Simulation summary

According to r2SCAN+D3(BJ), S3SeSn2 (Cm, monoclinic) (+0.75% isotropic strain within the (100) plane) has a computed electronic band gap of 1.42 eV.

At the HSE03 level, Sc3InAlN5 (R3m) shows a computed electronic band gap of 1.83 eV.

According to PBE, MgO6Si2Zn (R3, rhombohedral) has an electron effective mass m* of 0.37 m_0.

According to PBE+D3, a nanosheet of In2SSe (+2.4% uniaxial strain along the shortest lattice vector) (remark: doubtful) has an E_vac − E_VBM of 6.08 eV.

At the PBE+D3(BJ) level, HfS2SnTe2 (P3m1, trigonal) (-0.5% isotropic strain within the (0001) plane) shows an ε_⊥ (normal to the (0001) plane) of 0.379 %.

At the MACE-MPA-0 (machine-learned potential) level, CoRu2 (P-3m1, trigonal) shows a cell volume per atom of 13.1 A^3/atom.

According to PBE, MnPO4 (manganese(III) phosphate) (Cmcm, orthorhombic) has a cell volume per atom of 11.2 A^3/atom.

At the HSE06@PBE level, ferroelectric LiTaO3 (R3c) (-2.4% biaxial strain in the (11-20) plane) shows a computed smallest valence-to-conduction band gap at the same k-point of 5.898 eV. When unstrained LiTaO3 (R3c) is measured, the smallest direct gap is 4.9 eV (298 K).

According to LDA, Ge2O5Zn (P-1, triclinic) has an electron effective mass m* of 0.25 m_0.

At the PET-OMat-S (machine-learned potential) level, NbRuRhCo (Pmmm) shows a ΔH_f of -0.24 eV per atom.

According to GW (G0W0 from LDA), Mg3PSb (P3m1, trigonal) (under 6 GPa) has a computed electronic band gap of 1.07 eV.

According to PBEsol, Nb2C (diniobium carbide) (P-3m1, trigonal) has an in-plane ρλ product of 19.48 10⁻¹⁶ Ω m² and a ρ_0 × λ (∥ c) of 19.73 10⁻¹⁶ Ω m².

According to r2SCAN+rVV10, AlGaIn3N8Y3 (Cm, monoclinic) (+2.4% uniaxial strain parallel to [001]) has a harmonic average of the effective mass of holes over crystal directions of 1.150 m_0.

At the PBEsol+D3(BJ) level, β-indium monoselenide shows a computed smallest valence-to-conduction band gap at the same k-point of 0.418 eV. When InSe (P63/mmc) is measured, the band gap is 1.28 eV.

According to PBE, CdSe4Zn3 (R3m, rhombohedral) has a harmonic average of the effective mass of holes over crystal directions of 0.239 m_0.

At the HSE06@PBE level, a sheet of BiSbTe3 shows a computed smallest valence-to-conduction band gap at the same k-point of 1.446 eV.

At the rev-vdW-DF2 level, MoS6Sn2 (C2/m, monoclinic) (+1% uniaxial strain parallel to [100]) shows a first-shell Sn bond distance (max.) of 2.643 Å and a ⟨ε_⊥⟩ of -0.340 %.

According to PBEsol, Cd6S5Se (P3m1, trigonal) has a unit-cell edge length a of 4.146 Å, a cell parameter along the c axis of 20.27 Å, a volumetric mass density of 5.027 g/cm³, an average nearest-neighbor distance ⟨d_NN⟩ of 2.529 Å, a shortest center-to-vertex distance in the S coordination polyhedron of 2.516 Å and a first-shell S bond distance (max.) of 2.526 Å.

According to PBE, Ga5P3As2 (R3m) has a ΔH_f of -0.38 eV per atom.

At the PET-OMat-S (machine-learned potential) level, HfO8TiZr2 (C222, orthorhombic) (-0.8% uniaxial strain parallel to [001]) (remark: without LO-TO splitting) shows an ω_max(Γ) of 794 cm⁻¹.

At the PET-MAD-S 1.6 (machine-learned potential) level, GaAlAs2 (Pmc21) shows a cell volume per atom of 22.9 A^3/atom.

At the PBEsol level, GaAl2As3 (I-4m2) (+1% uniaxial strain along [001]) (remark: without LO-TO splitting) shows an ω_max(Γ) of 384 cm⁻¹.

According to revPBE, CNb6P5 (P2/m, monoclinic) has a near-Fermi-level density of states (DOS, window half-width ≈ 0.4 eV) of 0.607 states/eV per atom.

According to r2SCAN+rVV10, S3SeTiW (P3m1, trigonal) (remark: doubtful: it includes the strain energy of another functional's geometry) has a ΔH_f of -1.08 eV per atom.